Simulation summary

Sr$_2$AgZn (Fm$\bar{3}$m) was studied in DFT-HSE06, where its computed E$_g$ equals 0.00 eV.

Within EV93, Ga$_2$Se$_2$Te (R3m) (in the Sb$_2$Se$_2$Te lattice) is found to have a computed E$_g$ of 0.00 eV.

tetragonal SiS2 (I-42d) was studied in GW (G0W0@HSE06), where its computed E$_g$ equals 4.86 eV.

Rb2AsAgCl6 (Fm-3m) (on the lattice of Rb2ScAgCl6) was studied in DFT-r2SCAN, where its computed E$_g$ equals 1.44 eV.

Be$_4$IrAl (F$\bar{4}$3m) was studied in DFT-HSE06, where its computed E$_g$ equals 1.18 eV.

Hg$_2$ZnSSe$_2$ (Cm) was studied in DFT-r2SCAN (remark: doubtful: the gap is so narrow that the bands may be crossed or inverted), where its computed E$_g$ equals 0.08 eV.

Within DFT-r2SCAN, AgZnAsO$_4$ (I$\bar{4}$) is found to have a computed E$_g$ of 1.39 eV.

Within DFT-HSE06, Zr$_4$TiNb$_3$Ge$_4$ (I$\bar{4}$2m) is found to have a computed E$_g$ of 0.00 eV.

Within HISS, TiMoP$_2$ (P$\bar{3}$m1) is found to have a computed E$_g$ of 0.00 eV.

Within mBEEF, Zr$_6$CN$_5$ (P$\bar{3}$m1) is found to have a computed E$_g$ of 0.00 eV.

L12 Fe$_3$Ga (shear strain of +1.5% between the [001] and [110] directions) was studied in DFT-HSE06, where its computed E$_g$ equals 0.00 eV.

Ag$_5$InO$_4$ (P2/m) was studied in DFT-HSE06, where its computed E$_g$ equals 0.00 eV.

ScNi$_4$In (F$\bar{4}$3m) was studied in DFT-HSE06, where its computed E$_g$ equals 0.00 eV.

MgZnO$_2$ (P4/nmm) (8 GPa) was studied in r2SCAN0, where its computed E$_g$ equals 5.30 eV. Measurements on MgZnO2 (alloy, P63mc) find a band gap of 4.5 eV (film).

SrP (Immm) (in the SrAs lattice) was studied in LAK, where its computed E$_g$ equals 0.63 eV.

Ba$_2$GeSiN$_4$ (I$\bar{4}$) was studied in r2SCAN+D3(BJ), where its computed E$_g$ equals 2.81 eV.